Simulation summary

Crystal  Symmetry  Method  Result  measured
Zn<sub>2</sub>Pt<sub>3</sub>Pd<sub>4</sub>  C2/m  r²SCAN  absorption of a small sphere in water (400 to 700 nm) 16 μm²/μm³; absorption of a small sphere in water (700 to 1350 nm) 3.0 μm²/μm³  -
SrRa<sub>3</sub>Te<sub>4</sub>  Cmmm  r²SCAN+rVV10  volume 44 Å³ per atom  -
Ruddlesden–Popper Ta<sub>2</sub>SrLi<sub>2</sub>O<sub>7</sub>  Cmcm  HSE06  theoretical band gap 3.9 eV  optical gap = 3.9 eV (roughly, at an unstated temperature, by diffuse reflectance, on a powder)
CrN  F-43m  r²SCAN  log moment slope with log volume 0.96; hydrostatic bulk modulus 222 GPa  CrN (Pnma): bulk modulus = 262 GPa (powder, 295 K, synchrotron XRD in a diamond-anvil cell)
MgSb<sub>2</sub>O<sub>10</sub>P<sub>2</sub>  P1  r²SCAN with spin–orbit coupling  r2SCAN gap with the coupling 3.07 eV  -
Pt<sub>2</sub>RhSc<sub>3</sub>  Cmmm  r²SCAN  states at Fermi level with spin-orbit coupling 0.59 per eV per atom; cohesive energy with spin-orbit coupling 5.80 eV/atom  -
AuPt<sub>3</sub>  R-3m  r²SCAN  resistivity times mean free path along worst axis 9.95 ×10⁻¹⁶ Ω m²  -
ZnNi<sub>2</sub>La<sub>2</sub>  Immm  r²SCAN  interband ε2 (0.5 eV) 55; interband ε2 (0.75 eV) 44; interband ε2 (1 eV) 39; interband ε2 (1.25 eV) 34; interband ε2 (1.5 eV) 28; interband ε2 (2 eV) 23  -
GaRh<sub>4</sub>Mg<sub>3</sub>  P4/mmm  r²SCAN  nearest neighbours (Mg–Rh) 2.62 Å; nearest neighbours (Rh–Ga) 2.62 Å  -
AuPd<sub>2</sub>La  Pmma  r²SCAN  reflectance (450 nm) 47 %; reflectance (550 nm) 50 %; reflectance (633 nm) 55 %; reflectance (650 nm) 55 %  -
In<sub>3</sub>PtY<sub>4</sub>  P4/mmm  r²SCAN  bulk modulus 70 GPa  -
GaNi<sub>8</sub>Sc<sub>3</sub>  R3m  r²SCAN  resistivity times mean free path along worst axis 16.1 ×10⁻¹⁶ Ω m²  -
In<sub>2</sub>Ni<sub>4</sub>Y<sub>3</sub>  C2/m  r²SCAN  colour CIELAB (L*) 79; colour CIELAB (a*) -1; colour CIELAB (b*) 3; colour CIELAB (C*) 3  -
RuTi<sub>6</sub>Sb<sub>2</sub>  P-62m  r²SCAN  plasma frequency 2.18 eV; rms Fermi velocity 2.08 ×10⁵ m/s; resistivity times mean free path 27.0 ×10⁻¹⁶ Ω m²; lowest plasma frequency 1.32 eV; highest plasma frequency 3.27 eV; resistivity times mean free path along best axis 14.7 ×10⁻¹⁶ Ω m²  -
C<sub>4</sub>H<sub>12</sub>CuN<sub>10</sub>O<sub>8</sub>  P2<sub>1</sub>/c  r²SCAN+rVV10 shifted to the HSE06 gap  onset of direct absorption at 1 per μm 2.86 eV; theoretical onset above band gap 0.05 eV; onset of direct absorption at 10 per μm 3.62 eV; direct absorption at 589 nm 0.00 per μm; efficiency of an ideal solar cell 0.5 μm thick by direct absorption 4.3 %  -
Sn<sub>2</sub>Ga<sub>2</sub>ZnAg<sub>7</sub>  Cmmm  r²SCAN  states at the Fermi level 0.33 per eV per atom  -
NiLiNa<sub>3</sub>SeO<sub>6</sub>  C2  r²SCAN+U shifted to the HSE06 gap  onset of direct absorption at 1 per μm 4.32 eV; theoretical onset above band gap 0.85 eV; onset of direct absorption at 10 per μm 5.02 eV; direct absorption at 589 nm 0.00 per μm; efficiency of an ideal solar cell 0.5 μm thick by direct absorption 0.1 %  -
Au3BiSb  P-1  r²SCAN  states at Fermi level with spin-orbit coupling 0.38 per eV per atom  -
BiSr<sub>3</sub>Se<sub>4</sub>  I4/mmm  r²SCAN+rVV10  mean Bader charge (Sr) 1.51 e; mean Bader charge (Bi) 0.70 e; mean Bader charge (Se) -1.31 e  -
PtNb<sub>6</sub>Ti<sub>2</sub>  C2/m  r²SCAN  unscreened plasma energy of free electrons 3.85 eV; least unscreened plasma energy over polarisations 3.70 eV; lowest plasmon 13.14 eV; plasmonic quality −ε1/ε2 at 633 nm 0.31; sunlight absorbed by an opaque piece 32 %; daylight through a 10 nm film 16 %  -
Zr<sub>5</sub>Sb<sub>3</sub>P  P6<sub>3</sub>/mcm  r²SCAN  plasma frequency 2.95 eV; rms Fermi velocity 3.22 ×10⁵ m/s; resistivity times mean free path 19.7 ×10⁻¹⁶ Ω m²; lowest plasma frequency 2.69 eV; highest plasma frequency 3.41 eV; resistivity times mean free path along best axis 14.6 ×10⁻¹⁶ Ω m²  -
PbGdF5  C2/c  HSE06  theoretical least direct gap 6.69 eV; theoretical band gap with spin-orbit coupling 6.02 eV  -
VSbS<sub>2</sub>  C2/c  r²SCAN  resistivity times mean free path along worst axis 105 ×10⁻¹⁶ Ω m²  -
C<sub>12</sub>H<sub>12</sub>N<sub>2</sub>OS  P2<sub>1</sub>  r²SCAN+rVV10  nearest neighbours (H–N) 1.02 Å; nearest neighbours (C–H) 1.08 Å; nearest neighbours (C–N) 1.33 Å; nearest neighbours (C–O) 1.33 Å; nearest neighbours (C–C) 1.38 Å; nearest neighbours (C–S) 1.67 Å  -